AlIrNbLi (P4̄3m, No. 215) | optPBE-vdW | volume 14.7 Å³/atom
PbBaBr (R3̄m, No. 166) | vdW-DF-cx | volume 37.1 Å³/atom
ScYCS (P6₃mc, No. 186) | OFR2 | volume 16.9 Å³/atom
HgZnAg₂Pd₄ (P4/mmm, No. 123) | PET-MAD-S 1.6 (machine-learned potential) | volume 16.0 Å³/atom
Hg₂SeS (P4̄m2, No. 115) | SevenNet-0 (machine-learned potential) | volume 28.9 Å³/atom
Bi₂RaO₆ (P3̄1m, No. 162) | hybrid DFT (HSE06) | volume 18.0 Å³/atom
Cu2CdHfSe4 (I-42m) | hybrid DFT (HSE06) | volume 24.8 Å³/atom
Sn₂Mn₂LaN (Cmmm, No. 65) | PET-OMat-S (machine-learned potential) | volume 18.8 Å³/atom
AlGa₆PSb₆ (Imm2, No. 44), -1% biaxial strain in the (001) plane | hybrid DFT (HSE06) | volume 27.2 Å³/atom
ScOI (Pmmn, No. 59) | r²SCAN+rVV10 | volume 23.1 Å³/atom
Mo₃HfN₂ (P4mm, No. 99) | DFT (r2SCAN) | volume 12.5 Å³/atom
Al₅InN₆ (P3m1, No. 156), -3% biaxial strain in the (0001) plane | DFT-PBEsol | volume 10.8 Å³/atom
Pd3PtCu4 (Im-3m) | DFT (r2SCAN) | volume 13.3 Å³/atom
Ca₄GeTe₂S₃ (C2, No. 5) | DFT (r2SCAN) | volume 26.8 Å³/atom
alpha-B (R-3m), -1.6% uniaxial strain along [11-20] | DFT (r2SCAN) | volume 7.1 Å³/atom [expt.: unstrained B (R-3m): volume 7.32 Å³/atom (diffraction)]
NdSb₂O₄Cl (P4/mmm, No. 123) | DFT (r2SCAN) | volume 16.2 Å³/atom